{"compound": "I2 Se2 Th1", "space_group": "C2/m, No. 12", "method": "r²SCAN+rVV10", "volume [Å³/atom]": 37.9}
{"compound": "At2 F3 Tl5", "space_group": "C2/m, No. 12", "method": "r²SCAN+rVV10", "volume [Å³/atom]": 28.3}
{"compound": "In5 La1 Ru1", "space_group": "P4/mmm, No. 123", "method": "DFT-r2SCAN", "volume [Å³/atom]": 24.3}
{"compound": "Br1 H1 Mn1 O1", "space_group": "P63mc, No. 186", "method": "r²SCAN+U+rVV10", "volume [Å³/atom]": 14.7}
{"compound": "NdCr4Al8", "space_group": "I4/mmm", "method": "DFT-r2SCAN", "volume [Å³/atom]": 16.6}
{"compound": "argentic fluoride", "space_group": "Cmce, No. 64", "method": "r²SCAN+rVV10", "volume [Å³/atom]": 13.6, "measured": "AgF2 (Pbca): volume = 13.80 Å³/atom (diffraction)"}
{"compound": "Cl1 I1 Sn1", "space_group": "Pnma, No. 62", "method": "r²SCAN+rVV10", "volume [Å³/atom]": 31.6}
{"compound": "holmium oxide fluoride", "space_group": "R-3m, No. 166", "method": "DFT-r2SCAN", "volume [Å³/atom]": 12.8}
{"compound": "Ca2 In1 Rh2 Sn3", "space_group": "Cm, No. 8", "method": "DFT-r2SCAN", "volume [Å³/atom]": 22.2}
{"compound": "Cu3 Ni3 Pt1", "space_group": "P63/m, No. 176", "method": "DFT-r2SCAN", "volume [Å³/atom]": 11.7}
{"compound": "KMoP2O7", "space_group": "P21/c", "method": "r²SCAN+U", "volume [Å³/atom]": 14.1, "measured": "volume = 13.86 Å³/atom (diffraction)"}
{"compound": "C12H13O9Rb", "space_group": "P-1, No. 2", "method": "r²SCAN+rVV10", "volume [Å³/atom]": 9.1}
{"compound": "P3 Sr4", "space_group": "I-43d, No. 220", "method": "r²SCAN+rVV10", "volume [Å³/atom]": 28.0}
{"compound": "Al3 Au6 La1", "space_group": "P1, No. 1", "method": "DFT-r2SCAN", "volume [Å³/atom]": 19.6}
{"compound": "Ce1 O5 W1", "space_group": "C2/c, No. 15", "method": "DFT-r2SCAN", "volume [Å³/atom]": 14.1}
{"compound": "Zr5FeZn4", "space_group": "P4/mmm", "method": "DFT-r2SCAN", "volume [Å³/atom]": 18.0}
{"compound": "Dy2 La1 Rb3 Te6", "space_group": "C2/m, No. 12", "method": "r²SCAN+rVV10", "volume [Å³/atom]": 37.9}
{"compound": "Al3 P1 Zr5", "space_group": "P63/mcm, No. 193", "method": "DFT-r2SCAN", "volume [Å³/atom]": 19.9}
{"compound": "MoNi2B4", "space_group": "Immm", "method": "DFT-r2SCAN", "volume [Å³/atom]": 8.3}
{"compound": "LaAg2GaSn", "space_group": "P4/nmm", "method": "DFT-r2SCAN", "volume [Å³/atom]": 22.9}
{"compound": "Ag3HgBr2F6", "space_group": "C2/m", "method": "DFT-r2SCAN", "volume [Å³/atom]": 19.3}
{"compound": "Ce1 Li1 Pu2 S4", "space_group": "P2/m, No. 10", "method": "DFT-r2SCAN", "volume [Å³/atom]": 22.7}
{"compound": "Mn2 O9 V1", "space_group": "P21, No. 4", "method": "r²SCAN+U+rVV10", "volume [Å³/atom]": 13.5}
{"compound": "Ce2 La3 N6 Np1", "space_group": "C2/m, No. 12", "method": "DFT-r2SCAN", "volume [Å³/atom]": 17.1}
{"compound": "As1 Se3 Sn1 Tl1", "space_group": "P21/m, No. 11", "method": "r²SCAN+rVV10", "volume [Å³/atom]": 26.3}
{"compound": "CsLiWO4", "space_group": "Cc", "method": "DFT-r2SCAN", "volume [Å³/atom]": 20.5}
{"compound": "Eu1 F7 Hf1", "space_group": "P21, No. 4", "method": "DFT-r2SCAN", "volume [Å³/atom]": 16.0}
{"compound": "C8H13NO6", "space_group": "P21", "method": "r²SCAN+rVV10", "volume [Å³/atom]": 7.8}
{"compound": "Mn3 Pd5 Sn2", "space_group": "R-3m, No. 166", "method": "DFT-r2SCAN", "volume [Å³/atom]": 16.1}
{"compound": "Cs1 Ir1 Li6 O6", "space_group": "R-3m, No. 166", "method": "DFT-r2SCAN", "volume [Å³/atom]": 10.3}
{"compound": "ordered Cs1.5Na0.5ThSe3", "space_group": "C2/m, No. 12", "method": "r²SCAN+rVV10", "volume [Å³/atom]": 34.5}
{"compound": "Hf1 Pd6 Zr5", "space_group": "C2/m, No. 12", "method": "DFT-r2SCAN", "volume [Å³/atom]": 18.5}